First-principles data

| crystal | space group | system | theory | remark | average volume per atom [Å3/atom] | experiment |
|---|---|---|---|---|---|---|
| CsK5Sb2 | P3m1 | - | DFT (LDA) | - | 40.2 | - |
| NbSn2 | P6422 | - | MACE-MPA-0 (machine-learned potential) | - | 20.6 | NbSn2 (Fddd): volume 22.12 Å³/atom (diffraction) |
| MnRhZr2 | Immm, no. 71 | - | DFT-PBEsol | - | 16.4 | - |
| Ti3Pd2PtGe2Si | Amm2 | +1% uniaxial strain along [001] | DFT-r2SCAN | - | 15.3 | - |
| FeNb8 | Fmmm, no. 69 | at a pressure of 2 GPa | r2SCAN+rVV10 | - | 16.8 | - |
| BiLaO4 | C2/c, no. 15 | - | MACE-MPA-0 (machine-learned potential) | - | 15.3 | - |
| C14H18Br2At2N2 | P-1, no. 2 | - | DFT-PBEsol | doubtful: the cell isn't fully relaxed | 13.3 | - |
| Al2F8Hf | C2/m, no. 12 | - | DFT-HSE06 | - | 13.5 | - |
| Co5Ta3 | Cmmm, no. 65 | - | EAM (force field) | doubtful: it relaxed to a cell whose proportions differ from the given one's by over 8% | 13.1 | - |
| Al6CuRu2 | C2/m, no. 12 | at a pressure of 2.5 GPa | DFT-PBEsol | - | 13.6 | - |
| C2CrN2Ni5 | Cm, no. 8 | at a pressure of 6 GPa | DFT-r2SCAN | - | 8.5 | - |
| MnLa2C2 | I4/mmm | - | DFT-PBEsol | - | 18.5 | - |
| Br3I3K2S | Fmm2, no. 42 | - | DFT-HSE06 | - | 35.9 | - |
| AlInMgO6Sn | R3, no. 146 | - | r2SCAN+rVV10 | - | 10.8 | - |
| FeLa2P3Rh4 | P-4m2, no. 115 | - | DFT-r2SCAN | - | 17.0 | - |
| Co3GeSi2Ti3 | P-6, no. 174 | ε_[0001] = +3%, uniaxial | DFT-PBEsol | - | 12.9 | - |
| Al2La6NO | Fm-3m, no. 225 | - | MACE-MPA-0 (machine-learned potential) | - | 25.8 | - |
| TaTi3P4 | C2 | at 4 GPa | DFT-PBEsol | - | 14.8 | - |
| SrAg2GeS2Se2 | P1 | P1 order with 50% unlike pairs | DFT-PBEsol | - | 23.3 | - |
| CuIr2Zr2 | C2/c, no. 15 | - | DFT-r2SCAN | - | 17.1 | - |
| Na2Sc2As2O | I4/mmm | +3.6% uniaxial strain along [001] | DFT-PBEsol | - | 20.2 | - |
| BaLaPt | P4/nmm, no. 129 | - | BLYP | - | 36.1 | - |
| Ca2Cu2Cr2TeS5 | Pm | - | DFT-HSE06 | - | 19.5 | - |
| AlGe4Ni3Y2 | P-4m2, no. 115 | - | MACE-MPA-0 (machine-learned potential) | - | 16.7 | - |
| BaPt4Y | F-43m, no. 216 | - | DFT-PBEsol | - | 19.3 | - |
| Co4SnU | F-43m, no. 216 | ε_[111] = +1%, uniaxial | PET-OMat-S (machine-learned potential) | - | 14.1 | - |
| Br2FeH4O2 | C2/m, no. 12 | parallel spin configuration | DFT-r2SCAN | - | 13.8 | - |
| CaI4V | P2/m, no. 10 | - | PET-OMat-S+D3(BJ) (machine-learned potential) | - | 34.6 | - |
| AsB4BiSb2 | Amm2, no. 38 | ε_biax = -0.8% in the (001) plane | DFT-r2SCAN | - | 17.4 | - |
| Au5In4Bi | P3m1 | - | DFT-HSE06 | - | 23.5 | - |
| TiNiAl4 | F222 | - | HSEsol+SOC | - | 14.6 | - |
| Ti8AsP3Sb4 | I4/mmm | - | DFT-r2SCAN | - | 19.0 | - |